[r²SCAN] B6P (space group No. 166): formation energy per atom = -0.33 eV/atom [measured: formation enthalpy = -129.7 kJ/mol (298 K, from white phosphorus; uncertainty up to 25 kcal/mol; assumed Debye temperature used, vapour equilibrium)]
[HSE06] Mo2MgN4 (space group No. 166): calculated smallest direct gap = 2.16 eV
[r2SCAN+rVV10] Co2P (space group No. 225): atomic volume = 11.0 Å^3/atom [measured: Co2P (Pnma): volume = 10.92 Å³/atom (diffraction)]
[r²SCAN] Ir2Si3 (space group P21/c): mass per unit volume = 9.75 g/cm3, decomposition energy ΔE_d (compound minus competing phases) = 180 meV/atom, atomisation energy per atom = 6.16 eV/atom, density of states at the Fermi energy = 0.30 per eV per atom
[r²SCAN] SnSrC (space group No. 71): mass per unit volume = 4.82 g/cm3, decomposition energy ΔE_d (compound minus competing phases) = 12 meV/atom, atomisation energy per atom = 4.74 eV/atom, density of states at the Fermi energy = 0.25 per eV per atom
[r2SCAN+U] BiV2O5 (space group P21/c): mass per unit volume = 6.71 g/cm3, decomposition energy ΔE_d (compound minus competing phases) = 2 meV/atom
[r²SCAN] V3Rh2 (space group I4/mmm): calculated band gap = 0.00 eV
[r2SCAN+U] K2NiF4-type MnSr2O4: mass per unit volume = 5.45 g/cm3, decomposition energy ΔE_d (compound minus competing phases) = -6 meV/atom
[r2SCAN+rVV10] NiO (space group P63/mmc): bulk modulus K = 220 GPa [measured: NiO (bunsenite, Fm-3m): bulk modulus = 199 GPa (isothermal, XRD compression)]
[r²SCAN] W5Si2 (space group No. 139): mass per unit volume = 15.61 g/cm3, decomposition energy ΔE_d (compound minus competing phases) = 4 meV/atom, atomisation energy per atom = 7.16 eV/atom, density of states at the Fermi energy = 0.25 per eV per atom
[diffusion Monte Carlo on cohesion (with LDA's fixed nodes, against r2SCAN)] B2O3 (space group Cc): ΔE_coh (DMC − DFT) = -0.06 eV/atom
[r²SCAN] UCdO4 (space group No. 65), NM calculation: atomic volume = 14.2 Å^3/atom [measured: UCdO4 (Cmmm): volume = 14.09 Å³/atom (diffraction)]